Formation energy, by material and method

KI (Fm-3m): calculated: r2SCAN meta-GGA -1.71 eV/atom; DFT (PBEsol) -1.47 eV/atom; DFT (PBE) -1.503 eV/atom; HSE06 hybrid DFT -1.633 eV/atom; DFT-LDA -1.827 eV/atom | expt.: -327.9 kJ/mol, or -1.699 eV/atom (formation enthalpy, compiled standard enthalpy); -78.88 kcal/mol, or -1.71 eV/atom (formation enthalpy, 298 K); -327.65 kJ/mol, or -1.6979 eV/atom (formation enthalpy, 298 K)
karrooite (MgTi2O5) (Cmcm): calculated: r2SCAN+U -3.271 eV/atom; MACE-MPA-0+D3(BJ) (machine-learned potential) -3.187 eV/atom; PBE0 -3.165 eV/atom; HSE06 hybrid DFT -3.147 eV/atom; DFT (PBEsol) -3.097 eV/atom | expt.: -2508 kJ/mol, or -3.249 eV/atom (formation enthalpy, powder, 298 K, quoted from thermochemical tables)
CaAl2O4 (P21/c): calculated: r2SCAN meta-GGA -3.316 eV/atom; DFT (PBEsol) -3.081 eV/atom; HSE06 hybrid DFT -3.161 eV/atom; SCAN -3.36 eV/atom; HSEsol -3.227 eV/atom | expt.: -556.18 kcal/mol, or -3.4455 eV/atom (formation enthalpy, 298 K); -2327 kJ/mol, or -3.445 eV/atom (formation enthalpy, 298 K); -2320 kJ/mol, or -3.44 eV/atom (formation enthalpy, 298 K, thermochemical tables)
NiAs-type VP (P63/mmc): calculated: DFT (PBE) -0.838 eV/atom; PET-OMAD-S (machine-learned potential) -0.917 eV/atom; r2SCAN meta-GGA -0.918 eV/atom; DFT (PBEsol) -0.924 eV/atom; optB86b-vdW -0.862 eV/atom | expt.: -255.2 kJ/mol, or -1.322 eV/atom (formation enthalpy, 298 K, relative to red phosphorus)